DFT results

## CaFe₂Si₂ (I4/mmm, no. 139)
MACE-MPA-0 (machine-learned potential) results
E_f: -0.45 eV atom⁻¹

## Mn5Rh (P-62m), (10-10) surface, 11.3 Å film
r2SCAN results
remark: doubtful: it includes the strain energy of another functional's geometry
surface formation energy: 3.29 J/m²

## Pd₃Au₃Ga₂ (P-62m, no. 189)
PBEsol results
D(E) averaged from about 0.2 eV below to about 0.2 eV above EF: 0.417 states/eV per atom

## Sc₃PdGe₃(100) (C2/m, no. 12), 9.5 Å thick layer
PBEsol results
WF: 3.74 eV

## NpSe3 (P21/m), sheet, 1 layer
rVV10+SOC results
D(E) averaged from about 0.2 eV below to about 0.2 eV above EF: 0.697 states/eV per atom
max. atomic spin moment ms: 2.979 μ_B
magnitude of the largest atomic orbital magnetic moment: 2.862 μ_B

## Ga₆N₂P₃As (P3m1, no. 156), neutral vacancy on the As sublattice (VAs), cell size N_atoms = 48
PBEsol+D3(BJ) results
calculated energy gap between occupied and unoccupied states: 0.000 eV

## Mo₂S₃Se (Pmc2₁, no. 26), two-dimensional structure, 1L nanosheet
LDA results
calculated bandgap: 1.73 eV
expt.: Mo2S3Se (alloy, P63/mmc): optical gap 1.79 eV (1 layer, photoluminescence)

## RbAuSe(100) (Cmcm, no. 63), 10.1 Å thick layer
r2SCAN results
calculated bandgap: 2.13 eV